{"compound": "HoIrSi2", "space_group": "Cmcm", "method": "r2SCAN", "principal plasma energy ratio ħω_p,mid/ħω_p,max": 0.93, "solar absorptance of a flat surface [%]": 40, "visible light transmittance of a film 200 nm thick [%]": 0.00, "plasmonic figure of merit −ε′/ε″ at 555 nm": 0.26, "reflectance R at λ = 555 nm [%]": 57, "reflectivity difference ΔR between polarisations at λ = 555 nm [points]": 18}
{"compound": "quadruple perovskite Al4Mn3O12Y", "method": "HSE06, on the structure from r2SCAN+U, of the electrons alone, at long wavelengths", "n (HSE06)": 2.076, "HSE06-calculated refractive-index anisotropy Δn": 0.000}
{"compound": "Ge2MgO5", "space_group": "Cmcm, #63", "method": "r2SCAN", "κ_L along the highest-κ direction at 300 K (r2SCAN, BTE) [W/mK]": 7.02}
{"compound": "gillespite-type CaCrO10Si4", "method": "r2SCAN+U", "remark": "the magnetic order is undecided", "net magnetization [Bohr magnetons per atom]": 0.0}
{"compound": "lanthanum oxytelluride", "space_group": "P-3m1, #164", "method": "r2SCAN+rVV10", "cell volume per atom [Å^3/atom]": 22, "observed": "La2O2Te (I4/mmm): volume 22.26 Å³/atom (diffraction)"}
{"compound": "pyrochlore Nd2O7Pt2", "system": "temperature: 300", "method": "Boltzmann equation in PET-OMat, on a structure that the potential relaxed and DFT didn't", "average lattice thermal conductivity at 300 K from the Boltzmann transport equation with a machine-learned potential [W/mK]": 9.68, "BTE-calculated κ_latt in the direction of easiest heat flow at 300 K (ML interatomic potential) [W/mK]": 9.68, "MLIP-BTE phonon thermal conductivity at 300 K, minimised over all directions [W/mK]": 9.68, "highest-to-lowest directional ratio of lattice thermal conductivity κ_l at 300 K obtained by solving the BTE with a machine learning potential (MLP)": 1.00, "directionally averaged lattice thermal conductivity κ_L of the isotopically pure crystal at 300 K from the phonon BTE with an ML potential [W/mK]": 9.88, "phonon ⟨Γ/ω⟩ at 300 K (MLIP, BTE) [%]": 1.46}
{"compound": "lithium copper oxide (LiCuO)", "space_group": "I4/mmm, #139", "method": "r2SCAN", "cell volume per atom [Å^3/atom]": 11, "observed": "volume 11.50 Å³/atom (diffraction)"}
{"compound": "intermetallic LaSnBi", "space_group": "Cmcm, #63", "method": "r2SCAN+rVV10", "formation energy per atom [eV/atom]": -0.9}
{"compound": "As2O6Sr", "space_group": "P-31m, #162", "method": "r2SCAN", "CB to CB+1 separation ΔE at the CBM k-point [eV]": 1.78, "minimum splitting between the top two valence bands near the VBM [eV]": 0.01, "effective hole mass m_h* along the direction of smallest mass [m0]": 6.22, "maximum eigenvalue of the hole effective-mass tensor [m0]": 6.72, "magnitude of the exchange splitting of the valence band edge [eV]": 0.00, "energy separation to the next band at the valence band maximum [eV]": 0.19}
{"compound": "M-type LuTaO4", "space_group": "C2/c", "method": "r2SCAN", "κ_L along a at 300 K (BTE, r2SCAN) [W/mK]": 6.77, "b-axis lattice thermal conductivity at 300 K from the Boltzmann transport equation with r2SCAN [W/mK]": 4.25, "c-axis κ_lat at 300 K from first-principles Boltzmann transport (r²SCAN) [W/mK]": 6.56, "r2SCAN BTE mean free path Λ_50 at 50% thermal conductivity accumulation at 300 K [nm]": 21.8, "average lattice thermal conductivity κ_L at 300 K without isotope scattering (Boltzmann transport equation, r2SCAN) [W/mK]": 5.74, "fractional four-phonon contribution to the inverse lifetime of heat-carrying phonons at 300 K from Boltzmann transport theory at the r2SCAN level [%]": 5.2}
{"compound": "ZrSnO3", "space_group": "R-3", "method": "HSE06", "theoretical E_gap [eV]": 3.2}
{"compound": "GeInSe", "space_group": "R-3m, #166", "method": "r2SCAN+rVV10", "κ_L along a at 300 K (BTE, r2SCAN) [W/mK]": 16.22, "b-axis lattice thermal conductivity at 300 K from the Boltzmann transport equation with r2SCAN [W/mK]": 16.22, "c-axis κ_lat at 300 K from first-principles Boltzmann transport (r²SCAN) [W/mK]": 1.93, "r2SCAN BTE mean free path Λ_50 at 50% thermal conductivity accumulation at 300 K [nm]": 94.2, "average lattice thermal conductivity κ_L at 300 K without isotope scattering (Boltzmann transport equation, r2SCAN) [W/mK]": 11.97, "fractional four-phonon contribution to the inverse lifetime of heat-carrying phonons at 300 K from Boltzmann transport theory at the r2SCAN level [%]": 13.0}
{"compound": "lanthanum molybdenum oxide (La3Mo2O10)", "space_group": "P1, #1", "method": "r2SCAN+U", "shear modulus [GPa]": 48, "Young's modulus [GPa]": 124}
{"compound": "Sc4NiIr2", "space_group": "R-3m", "method": "r2SCAN", "bulk modulus B [GPa]": 126}
{"compound": "ordered In0.5Ga0.5O(011)", "space_group": "Ima2, #46", "method": "r2SCAN", "surface energy γ [J/m2]": 0.6}
{"compound": "intermetallic ScPt5Al2(114)", "space_group": "I4/mmm, #139", "method": "r2SCAN", "surface energy γ [J/m2]": 1.7}
{"compound": "monoclinic copper germanium sulfide", "space_group": "Cc, #9", "method": "DD-RSH-CAM with spin-orbit coupling", "theoretical DD-RSH-CAM minimum direct gap minus fundamental gap [eV]": 0.00}
{"compound": "Cu2BeGeS4", "space_group": "I-4", "system": "gap: HSE06, wavelength: 589, thickness: 500", "method": "r2SCAN with independent particles and HSE06's gap, at long wavelengths", "static refractive index in the independent-particle approximation": 2.611, "long-wavelength birefringence in the independent-particle approximation": 0.019}
{"compound": "hafnium silicide (Hf3Si2)", "space_group": "P4/mbm, #127", "system": "(201) face", "method": "r2SCAN", "work function Φ [eV]": 4.2}
{"compound": "intermetallic Y3Ni4Ga4", "space_group": "Immm, #71", "method": "r2SCAN", "principal plasma energy ratio ħω_p,mid/ħω_p,max": 0.79, "solar absorptance of a flat surface [%]": 36, "visible light transmittance of a film 10 nm thick [%]": 35, "plasmonic figure of merit −ε′/ε″ at 633 nm": 0.47, "reflectance R at λ = 633 nm [%]": 59, "reflectivity difference ΔR between polarisations at λ = 633 nm [points]": 9}
{"compound": "potassium cobalt oxide (KCoO2)", "space_group": "P63/mmc, #194", "method": "HSE06", "remark": "with a line 77% as strong at 601 cm⁻¹", "position of the strongest Raman peak (HSE06) [cm-1]": 501}
{"compound": "intermetallic Ru3PdGa4", "space_group": "Pmmm, #47", "method": "r2SCAN+rVV10", "bulk modulus B [GPa]": 217}
{"compound": "gallium telluride (Ga7Te10)", "space_group": "R32, #155", "method": "r2SCAN+rVV10", "maximum M_2 (longitudinal acoustic mode) [10⁻¹⁵ s³/kg]": 213.71, "max. Brillouin FOM (n⁷p²/ρv) [10⁻⁹ m² s/kg]": 2673, "pressure dependence of the mean index of refraction d⟨n⟩/dP [10⁻³ per GPa]": 79.12, "highest photoelastic stress coefficient [per TPa]": 25.34}
{"compound": "N4SiTi6", "space_group": "Cmcm, #63", "method": "r2SCAN", "formation energy per atom [eV/atom]": -1.6}
{"compound": "BaCrO6Te", "space_group": "C2, #5", "method": "Boltzmann equation in r2SCAN", "remark": "without scattering by spins", "anisotropy factor κ_lat(max)/κ_lat(min) at T = 300 K from the BTE with the r2SCAN meta-GGA": 1.80, "minimum over directions of the r2SCAN lattice thermal conductivity (LTC) at 300 K [W/mK]": 2.22, "BTE-calculated mean phonon thermal conductivity κ_ph at 300 K using the r²SCAN functional [W/mK]": 3.35}
{"compound": "Sr3Zr2O7", "space_group": "I4/mmm", "system": "(110) surface", "method": "r2SCAN", "surface energy γ [J/m2]": 1.0}
{"compound": "P2TeY3", "space_group": "P-3m1, #164", "method": "r2SCAN", "net magnetization [Bohr magnetons per atom]": 0.0}
{"compound": "dysprosium iridium silicide (DyIr2Si2)", "space_group": "I4/mmm, #139", "system": "(103) face", "method": "r2SCAN", "surface energy γ [J/m2]": 1.9}
{"compound": "hafnium molybdenum nitride (Hf4MoN4)", "space_group": "I4/m, #87", "system": "(310) face", "method": "r2SCAN", "surface energy γ [J/m2]": 1.8}
{"compound": "cobalt germanide (Co5Ge)", "space_group": "Cmmm, #65", "method": "r2SCAN+DMFT at 600 K with a fixed double counting, paramagnetic, from the conductivity under 0.5 eV", "ħω_p (DMFT, σ(ω) integrated from 0 to 0.5 eV) [eV]": 5.01}
{"compound": "ordered Ga0.75Al0.25Sb(100)", "space_group": "P-43m, #215", "method": "r2SCAN+rVV10", "surface energy γ [J/m2]": 0.9}
{"compound": "lanthanum tin oxide (La3SnO)", "space_group": "Pm-3m, #221", "method": "r2SCAN", "formation energy per atom [eV/atom]": -1.7}